Simulation summary

formula; symmetry; functional; remark; energy of formation [eV/atom]; experiment
CuTa; P4/nmm, tetragonal; DFT (PBE); -; 0.15; -
yttrium scandate; R3c, rhombohedral; SCAN; doubtful: it includes the strain energy of another functional's geometry; -3.93; -
InFeMo; I4mm, tetragonal; RPBE; -; 0.23; -
SrIn3; P63/mmc, hexagonal; PBE+D3; -; -0.38; -
NbVSi2; Cmmm; PET-OMat-S (machine-learned potential); -; -0.27; -
Co9Ni3Zn2P7; P-6; DFT (PBE); -; -0.49; -
SnGe3Se2Te2; Pm; DFT-LDA; doubtful: it includes the strain energy of another functional's geometry; -0.15; -
SnAlZn3Ag3; Pm, monoclinic; DFT-LDA; doubtful: it includes the strain energy of another functional's geometry; 0.05; -
NiTi2ZrSi4; Pmm2, orthorhombic; DFT (PBEsol); -; -0.53; -
copper antimony ditelluride; R-3m, rhombohedral; PBEsol+SOC; -; -0.01; -
ZrTiSr2O6; P4/mmm, tetragonal; DFT (PBE); doubtful: it includes the strain energy of another functional's geometry; -3.17; -
W5V2N7; Amm2, orthorhombic; DFT (PBE); -; -0.41; -
ZrAl2SrO6; R32, rhombohedral; DFT (PBE); -; -3.00; -
MoTiPb2O6; Fm-3m, cubic; DFT-LDA; doubtful: it includes the strain energy of another functional's geometry; -2.24; -
MnP-type PtGe; Pnma; DFT (PBE); -; -0.42; formation enthalpy -90.79 kJ/mol (direct synthesis calorimetry)
Pb3Si5C4Ge4; Pm, monoclinic; PET-OMAD-S (machine-learned potential); -; 0.45; -
GaCu3N; Pm-3m, cubic; DFT (PBEsol); -; 0.27; -
Zr4GeBi7; Pm, monoclinic; PET-MAD-S 1.6 (machine-learned potential); -; -0.35; -
Al2Ru3Cu; P-3m1, trigonal; DFT (PBE); -; -0.27; -
Sn2GeSi3N8; C2, monoclinic; PET-OMat-S (machine-learned potential); -; -0.43; -
ZrAl2PbO6; R32, rhombohedral; r2SCAN meta-GGA; doubtful: it includes the strain energy of another functional's geometry; -2.87; -
VTa2C3; Immm, orthorhombic; r2SCAN meta-GGA; doubtful: it includes the strain energy of another functional's geometry; -0.64; -
ordered GaP0.25As0.75; R3m, rhombohedral; optB88-vdW; doubtful: it includes the strain energy of another functional's geometry; -0.35; -
VCaBaO4; I4mm, tetragonal; DFT-LDA; -; -3.08; -